Calculated properties

Mn2Co11Pt7 (P-1), (001) slab
functional: DFT (r2SCAN)
E_surf: 1.63 J m-2

phenakite (Be2SiO4)
functional: DFT (r2SCAN)
volume per atom: 8.8 Å^3/atom
lab value: volume 8.82 Å³/atom (diffraction)

CsThRu4Si2P2 (P4/mmm), (001) slab
functional: r2SCAN+rVV10
work function Φ: 1.39 eV

Fe4AlB4 (Immm), (141) surface
functional: DFT (r2SCAN)
E_surf: 2.38 J m-2

SrGa2S4 (Fddd)
functional: r2SCAN+rVV10
volume per atom: 23.2 Å^3/atom

RbSc4Zr3N8 (P63/mmc)
functional: DFT (r2SCAN)
formation energy from the elements: -1.90 eV per atom

TaNbC2 (P63/mmc)
functional: DFT (r2SCAN)
bulk modulus: 324 GPa

ScZr19Sb12N3Br (P312)
functional: DFT (r2SCAN)
theoretical VBM–CBM gap: 0.00 eV

Ba6Sr20MgO26 (Cm)
functional: DFT (r2SCAN)
shear elastic modulus: 47 GPa
E: 117 GPa

Cs2ZnZrSe4 (Fddd)
functional: r2SCAN+rVV10
theoretical VBM–CBM gap: 2.88 eV

V3Si5As (C2), (201) surface
functional: r2SCAN+rVV10
E_surf: 1.96 J m-2

Zr5Ir3Au7 (Cmcm), (110) slab
functional: DFT (r2SCAN)
E_surf: 1.66 J m-2

AgCr2F7 (Imma), (101) surface
functional: DFT (r2SCAN)
E_surf: 0.82 J m-2

CuAu-I In0.5Al0.5As
functional: hybrid DFT (HSE06)
theoretical VBM–CBM gap: 1.46 eV

BaSr8In12Se15 (P31m)
functional: hybrid DFT (HSE06)
theoretical VBM–CBM gap: 1.20 eV

MgTi(BO3)2 (R-3)
functional: hybrid DFT (HSE06)
theoretical VBM–CBM gap: 4.69 eV

LaIn2 (Imma), (112) slab
functional: DFT (r2SCAN)
E_surf: 0.78 J m-2

Ti5Si4 (P41212), (100) slab
functional: DFT (r2SCAN)
E_surf: 2.17 J m-2

ordered Sr0.5Ca2.5GeSe2S2 (Cm)
functional: r2SCAN+rVV10
bulk modulus: 48 GPa

La4Ta11VO36 (P1)
functional: hybrid DFT (HSE06)
theoretical VBM–CBM gap: 3.30 eV

Ho2PtGe6 (Cmce)
functional: DFT (r2SCAN)
shear elastic modulus: 66 GPa
E: 162 GPa

Ti2CuAuSi2 (Pmc21), (010) slab
functional: DFT (r2SCAN)
work function Φ: 4.30 eV

GdBi3O6 (C2/c)
functional: hybrid DFT (HSE06)
theoretical Eg (direct): 3.85 eV

Li6InN3 (P-1)
functional: DFT (r2SCAN)
formation energy with respect to competing phases: 29 meV atom⁻¹